Simulation summary

Rb$_3$Nb$_2$AsSe$_{11}$ (Cc)
functional: r2SCANh
theoretical least direct gap: 2.10 eV

rhombohedral bismuth triiodide
functional: HSEsol
theoretical least direct gap: 3.13 eV
measured: smallest direct gap 1.96 eV (single crystal, spectroscopic ellipsometry)